Simulation summary

* fergusonite YTaO$_4$ in C2/c: DD-r2SCANH with spin-orbit coupling computed VBM–CBM gap 6.7 eV; vs measured: band gap 5.0 eV (transmittance)
* AcOBr in P4/nmm: optB86b-vdW computed VBM–CBM gap 4.1 eV
* Li$_4$PbSnS$_4$ in P3m1: HSEsol computed VBM–CBM gap 1.4 eV
* AgOCN in P21/m: r2SCAN+rVV10 computed VBM–CBM gap 3.3 eV
* Cu$_3$Hg$_2$S$_2$Cl$_3$ in C2/m: HSE06 computed VBM–CBM gap 1.9 eV
* Sr$_2$NiO$_3$ in Cmcm: HSE06 computed VBM–CBM gap 0.7 eV
* TlLaTe$_2$ in R$\bar{3}$m: HSE06 computed VBM–CBM gap 1.5 eV
* MnCoPtAl in P4/nmm: r²SCAN computed VBM–CBM gap 0.0 eV